DFT results

AlC2W (No. 187) by PBEsol => softest optical mode frequency at q = 0 (negative if unstable) 223.5 cm-1, basal-plane resistivity due to electron-phonon scattering at 300 K 8.581 μΩ cm, phonon-limited resistivity along the c axis at 300 K 8.004 μΩ cm, electron mean free path λ (300 K) 16.53 nm
rhombohedral Sb (R-3m), at 1 GPa by r2SCAN (remark: doubtful) => density of electronic states g(E) within roughly 0.2 eV on either side of the Fermi level 0.103 states/eV per atom
C2HfSi (No. 156) by rSCAN => softest optical mode frequency at q = 0 (negative if unstable) 173.2 cm-1
NaH (Fm-3m) by HSE06@PBE => computed band gap 4.85 eV
Al (Fm-3m) by r2SCAN => electron-phonon coupling strength λ 0.373, electron mean free path λ (300 K) 27.22 nm; vs lab value: electron–phonon coupling constant 0.42 (fcc, proximity tunnelling spectroscopy)
rutile F2Zn (No. 136), +1% biaxial strain in the (001) plane by PBEsol+D3 => E_strained − E_unstrained 0.796 meV atom⁻¹, mean in-plane stress (negative in compression) 1.074 GPa
hexagonal-diamond Ge (P63/mmc) by GFN1-xTB (tight binding) => average volume per atom 24.3 Å³/atom; vs lab value: Ge (Fd-3m): volume 22.63 Å³/atom (diffraction)
CdHgS2 (No. 160) by PET-OMAD-S (machine-learned potential) => Hill shear modulus 15.47 GPa, isotropic Young's modulus in the Voigt–Reuss–Hill (VRH) scheme 42.71 GPa, elastic stiffness coefficient c11 86.36 GPa, elastic stiffness coefficient c12 49.65 GPa, elastic stiffness coefficient c13 43.29 GPa, elastic stiffness coefficient c33 90.42 GPa